Calculated properties

When AlLiS₄Si [I-4, No. 82] is calculated with DFT-HSE06, the computed min. direct gap is 4.37 eV. When MoSi2-type FeAl2 [I4/mmm] is calculated with DFT-r2SCAN, the atomic volume is 13 Å³ per atom. When Bi₂S₂Se [Pnma, No. 62] is calculated with r2SCAN+rVV10, the incompressibility is 36 GPa. We ran HSE06+D3 on chalcopyrite copper gallium telluride [I-42d, No. 122] and found that its atomic volume is 26 Å³ per atom. We ran r2SCAN+rVV10 on HfS₃ (hafnium trisulfide) [P2₁/m, No. 11] and found that its energy of the next band above the CBM at the same k-point, relative to the CBM is 0.79 eV, its minimum VB1–VB2 splitting over states near the VBM is 0.01 eV, its lowest hole effective mass in any crystal direction is 0.41 mₑ, its maximum eigenvalue of the hole effective-mass tensor is 4.96 mₑ, its energy separation between the VBM and the opposite-spin valence band edge is 0.00 eV and its separation ΔE between the top valence band and the next lower band at the hole band edge is 0.22 eV. When ScOBr (scandium oxybromide) [Pnma, No. 62] is calculated with r2SCAN+rVV10, the enthalpy of formation is -3.0 eV per atom. We ran DFT-HSE06 on AcP (actinium phosphide) [P6₃/mmc, No. 194] and found that its computed bandgap is 0.6 eV. When stage-1 C₆Li is calculated with DFT-r2SCAN, the phonon-limited resistivity at 300 K along the most conductive direction (r2SCAN) is 2.31 uOhm cm, the ρ_max/ρ_min over crystal directions in r2SCAN is 7.68, the electrical resistivity due to phonon scattering at 77 K, calculated with Ziman's formula and the r2SCAN functional is 0.20 uOhm cm, the phonon-limited (1/ρ)(dρ/dT) at T = 300 K from r2SCAN is 0.673 % per K, the Drude relaxation time at 300 K (r2SCAN) is 43.2 fs and the r2SCAN plasma frequency is 5.90 eV. When C6Li (P6/mmm) is measured, the plasma energy is 5.5 eV (in the basal plane, optical reflectance). When Ru₂ScZr [Fm-3m, No. 225] is calculated with DFT-r2SCAN, the G is 83 GPa and the Young's modulus is 215 GPa. When AgSnTm [F-43m, No. 216] is calculated with r2SCAN+rVV10, the G is 43 GPa and the Young's modulus is 110 GPa. When Hf₃Ru₄Ti [Im-3m, No. 229] is calculated with DFT-r2SCAN, the atomic volume is 16 Å³ per atom. When NbS₄Ti [P-3m1, No. 164] is calculated with r2SCAN+rVV10, the magnetization M is 0.0 μB per atom. When ThCr2Si2-type As₂BaRu₂ [I4/mmm, No. 139] is calculated with DFT-r2SCAN, the computed bandgap is 0.0 eV. Measurements on As2BaRu2 (I4/mmm) find a band gap of 0 eV (a metal, no gap). We ran DFT-HSE06 on CuLiO [I4/mmm, No. 139] and found that its computed min. direct gap is 2.99 eV. When Y3InTe6 [I41/amd] is calculated with DFT-r2SCAN, the atomic volume is 37 Å³ per atom. When the (211) surface plane of La₃Pd₃Se₄ [I-43d, No. 220] is calculated with DFT-r2SCAN, the specific surface energy is 0.6 J/m2.